First-principles data

2H-WSe2 in No. 194; r²SCAN+rVV10; BTE-calculated LTC along the a axis at 300 K using r2SCAN 57.50 W/(m K); b-axis lattice thermal conductivity at 300 K from the Boltzmann transport equation with r2SCAN 57.50 W/(m K); lattice thermal conductivity along [001] at 300 K obtained by solving the BTE with r2SCAN force constants 2.72 W/(m K); phonon mean free path at 50% cumulative lattice thermal conductivity at 300 K (BTE, r2SCAN) 151.0 nm; r2SCAN-BTE orientationally averaged lattice thermal conductivity at 300 K in the isotopically pure limit 42.24 W/(m K); r2SCAN BTE 4ph share of heat-carrying phonon scattering at T = 300 K 2.2 %; vs measured: thermal conductivity 40 W/(m K) (in the basal plane, 295 K, time-domain thermoreflectance), thermal conductivity 2.2 W/(m K) (along c, 295 K, time-domain thermoreflectance)
Sr6YSc(BO3)6 in No. 148; r2SCAN; BTE-calculated LTC along the a axis at 300 K using r2SCAN 1.50 W/(m K); b-axis lattice thermal conductivity at 300 K from the Boltzmann transport equation with r2SCAN 1.50 W/(m K); lattice thermal conductivity along [001] at 300 K obtained by solving the BTE with r2SCAN force constants 1.77 W/(m K); phonon mean free path at 50% cumulative lattice thermal conductivity at 300 K (BTE, r2SCAN) 13.0 nm; r2SCAN-BTE orientationally averaged lattice thermal conductivity at 300 K in the isotopically pure limit 1.60 W/(m K); r2SCAN BTE 4ph share of heat-carrying phonon scattering at T = 300 K 15.5 %
ordered Mg0.5Cd0.5Te0.5Se0.5 in No. 160; r²SCAN+rVV10; BTE-calculated LTC along the a axis at 300 K using r2SCAN 7.02 W/(m K); b-axis lattice thermal conductivity at 300 K from the Boltzmann transport equation with r2SCAN 7.02 W/(m K); lattice thermal conductivity along [001] at 300 K obtained by solving the BTE with r2SCAN force constants 5.61 W/(m K); phonon mean free path at 50% cumulative lattice thermal conductivity at 300 K (BTE, r2SCAN) 48.5 nm; r2SCAN-BTE orientationally averaged lattice thermal conductivity at 300 K in the isotopically pure limit 6.74 W/(m K); r2SCAN BTE 4ph share of heat-carrying phonon scattering at T = 300 K 24.0 %
ilmenite NaSbO3 in R-3; r²SCAN+rVV10; BTE-calculated LTC along the a axis at 300 K using r2SCAN 12.72 W/(m K); b-axis lattice thermal conductivity at 300 K from the Boltzmann transport equation with r2SCAN 12.72 W/(m K); lattice thermal conductivity along [001] at 300 K obtained by solving the BTE with r2SCAN force constants 3.35 W/(m K); phonon mean free path at 50% cumulative lattice thermal conductivity at 300 K (BTE, r2SCAN) 44.2 nm; r2SCAN-BTE orientationally averaged lattice thermal conductivity at 300 K in the isotopically pure limit 9.63 W/(m K); r2SCAN BTE 4ph share of heat-carrying phonon scattering at T = 300 K 7.0 %